{"formula": "TaAlO4", "sg": "C2/c", "lab value": "TaAlO4 (C2/m): volume = 11.73 Å³/atom (diffraction)", "xc": "DFT (PBEsol)", "cell volume per atom [Å^3/atom]": 9.4}
{"formula": "CaZn2Sb2", "sg": "I4/mmm", "case": "at 4 GPa", "lab value": "CaZn2Sb2 (P-3m1) at ambient pressure: volume = 25.50 Å³/atom (diffraction)", "xc": "PBE+D3", "cell volume per atom [Å^3/atom]": 23.0}
{"formula": "SiGe2Sb4", "sg": "P2_1/m", "xc": "r2SCAN meta-GGA", "cell volume per atom [Å^3/atom]": 33.2}
{"formula": "ZnCl2", "sg": "R-3m", "lab value": "ZnCl2 (P21/c): volume = 25.33 Å³/atom (diffraction)", "xc": "PBE+D3(BJ)", "cell volume per atom [Å^3/atom]": 21.3}
{"formula": "NbIr2RuO8", "sg": "Cmm2", "xc": "MACE-MPA-0 (machine-learned potential)", "cell volume per atom [Å^3/atom]": 11.4}
{"formula": "CdZn3S4", "sg": "P3m1", "xc": "PET-OMAD-S (machine-learned potential)", "cell volume per atom [Å^3/atom]": 20.5}
{"formula": "MnZn3", "sg": "Pm-3m", "lab value": "volume = 14.38 Å³/atom (diffraction)", "xc": "r2SCAN meta-GGA", "remark": "not the ground state; doubtful", "cell volume per atom [Å^3/atom]": 13.9}
{"formula": "Cd2TeS", "sg": "P-4m2", "xc": "AM05", "cell volume per atom [Å^3/atom]": 29.2}
{"formula": "In2BSb3", "sg": "Imm2", "xc": "PET-OMat-S (machine-learned potential)", "cell volume per atom [Å^3/atom]": 29.4}
{"formula": "Al3GaS6", "sg": "R3", "xc": "DFT-LDA", "cell volume per atom [Å^3/atom]": 17.0}
{"formula": "ScNi6AsP3", "sg": "P-6m2", "case": "+1.2% uniaxial strain along [0001]", "xc": "rev-vdW-DF2", "cell volume per atom [Å^3/atom]": 12.5}
{"formula": "Ge2Si3", "sg": "C2/m", "xc": "PET-OMAD-S (machine-learned potential)", "cell volume per atom [Å^3/atom]": 21.0}
{"formula": "hexagonal Li3Sb", "case": "at p = 4.5 GPa", "lab value": "Li3Sb (P63/mmc) at ambient pressure: volume = 19.88 Å³/atom (diffraction)", "xc": "PBE+D3", "cell volume per atom [Å^3/atom]": 17.0}
{"formula": "HfTiGe2Si2", "sg": "C2", "xc": "DFT (PBE)", "cell volume per atom [Å^3/atom]": 16.2}
{"formula": "Si", "lab value": "volume = 20.02 Å³/atom (298 K, diffraction)", "xc": "DFT (PBE)", "cell volume per atom [Å^3/atom]": 20.4}
{"formula": "L-SbOF", "lab value": "volume = 16.62 Å³/atom (diffraction)", "xc": "PBE+D3(BJ)", "cell volume per atom [Å^3/atom]": 16.4}
{"formula": "α-Sn", "sg": "Fd-3m", "case": "at p = 2 GPa", "lab value": "Sn (Fd-3m) at ambient pressure: volume = 34.19 Å³/atom (diffraction)", "xc": "r2SCAN+D3(BJ)", "cell volume per atom [Å^3/atom]": 33.3}
{"formula": "Zn2Cd2S3Se", "sg": "P3m1", "case": "ε_biax = -3% in the (0001) plane", "xc": "PET-OMAD-S (machine-learned potential)", "cell volume per atom [Å^3/atom]": 21.9}
{"formula": "MnTi2Ca2O8", "sg": "C2/m", "case": "ε_biax = +1% in the (001) plane", "xc": "PET-OMat-S (machine-learned potential)", "cell volume per atom [Å^3/atom]": 12.5}
{"formula": "B2 FeTi", "lab value": "volume = 13.18 Å³/atom (diffraction)", "xc": "WC", "cell volume per atom [Å^3/atom]": 12.5}
{"formula": "B1 LiBr", "lab value": "volume = 20.81 Å³/atom (diffraction)", "xc": "PBE+D3(BJ)", "cell volume per atom [Å^3/atom]": 19.5}
{"formula": "WGeSi", "sg": "C2/m", "case": "ε_biax = +1.2% in the (010) plane", "xc": "r2SCAN meta-GGA", "cell volume per atom [Å^3/atom]": 14.5}
{"formula": "Sn2CuAu", "sg": "P3m1", "case": "ε_biax = -1.2% in the (0001) plane", "xc": "DFT (PBE)", "cell volume per atom [Å^3/atom]": 21.1}
{"formula": "YSc6N7", "sg": "C2/m", "case": "-2% biaxial strain in the (010) plane", "xc": "DFT (PBE)", "cell volume per atom [Å^3/atom]": 11.6}
{"formula": "Li2ZrF6", "sg": "P-31m", "lab value": "volume = 11.12 Å³/atom (diffraction)", "xc": "DFT (PBEsol)", "cell volume per atom [Å^3/atom]": 11.0}
{"formula": "WVO4", "sg": "Pc", "xc": "SevenNet-l3i5 (machine-learned potential)", "cell volume per atom [Å^3/atom]": 10.8}
{"formula": "AuSb4", "sg": "Ccce", "xc": "DFT (PBE)", "cell volume per atom [Å^3/atom]": 27.5}
{"formula": "VCdO3", "sg": "Cmmm", "lab value": "VCdO3 (Pnma): volume = 13.39 Å³/atom (diffraction)", "xc": "LDA+U", "cell volume per atom [Å^3/atom]": 15.5}
{"formula": "Al2BiScO6", "sg": "P4/mmm", "xc": "MACE-MPA-0 (machine-learned potential)", "cell volume per atom [Å^3/atom]": 10.4}
{"formula": "BiAgLi2", "sg": "F-43m", "lab value": "volume = 19.10 Å³/atom (diffraction)", "xc": "r2SCAN+SOC", "cell volume per atom [Å^3/atom]": 19.6}
{"formula": "PtLi2", "sg": "P6/mmm", "lab value": "volume = 13.52 Å³/atom (diffraction)", "xc": "DFT-LDA", "cell volume per atom [Å^3/atom]": 12.8}
{"formula": "NiPd", "sg": "Pmmn", "case": "in the ferromagnetic phase", "xc": "DFT (PBE)", "cell volume per atom [Å^3/atom]": 13.3}